First-principles data

EAM (force field) run on D022 TiAl3 (I4/mmm), -0.8% uniaxial strain along [001] (remark: doubtful: it relaxed to a cell whose proportions differ from the given one's by over 8%; without LO-TO splitting) finished: ω_max(Γ) = 390 cm⁻¹
GGA-PBEsol run on cubic Li3Sb (lithium antimonide) (#225) (remark: without LO-TO splitting) finished: ω_max(Γ) = 344 cm⁻¹
GGA-PBEsol run on trigonal TiSiC2 (#156) (remark: without LO-TO splitting) finished: ω_max(Γ) = 722 cm⁻¹
GGA-PBEsol run on hexagonal LaTe (lanthanum monotelluride) (#194) (remark: without LO-TO splitting) finished: ω_max(Γ) = 152 cm⁻¹
GGA-PBEsol run on cubic cadmium telluride, ε_biax = +0.5% in the (001) plane (remark: without LO-TO splitting) finished: ω_max(Γ) = 141 cm⁻¹; vs measured: unstrained CdTe (F-43m): highest zone-centre phonon = 141 cm⁻¹ (Raman scattering)
GGA-PBEsol run on cubic YSn3 (#221), cell parameters taken from YIn3 (remark: without LO-TO splitting) finished: ω_max(Γ) = 169 cm⁻¹
SevenNet-0 (machine-learned potential) run on hexagonal TiNbCu2 (#187) (remark: without LO-TO splitting) finished: ω_max(Γ) = 230 cm⁻¹
GGA-PBEsol run on cubic Mo3Ag (#223) (remark: without LO-TO splitting) finished: ω_max(Γ) = 232 cm⁻¹
GGA-PBE run on tetragonal NiCuAl2 (#123) (remark: without LO-TO splitting) finished: ω_max(Γ) = 334 cm⁻¹
GGA-PBEsol run on sphalerite-type cadmium selenide, ε_biax = +1.6% in the (001) plane (remark: without LO-TO splitting) finished: ω_max(Γ) = 167 cm⁻¹; vs measured: unstrained CdSe (zincblende, F-43m): zone-centre TO phonon = 169 cm⁻¹ (300 K)
GGA-PBEsol run on rhombohedral perovskite potassium niobium oxide, ε_biax = -1.5% in the (0001) plane (remark: without LO-TO splitting) finished: ω_max(Γ) = 586 cm⁻¹; vs measured: unstrained KNbO3 (R3m): highest zone-centre phonon = 600 cm⁻¹ (A1(TO) frequency)
GGA-PBEsol run on anatase titania (#141), ε_biax = +2% in the (001) plane (remark: without LO-TO splitting) finished: ω_max(Γ) = 574 cm⁻¹; vs measured: unstrained TiO2 (anatase, I41/amd): highest zone-centre phonon = 639 cm⁻¹ (powder, Raman)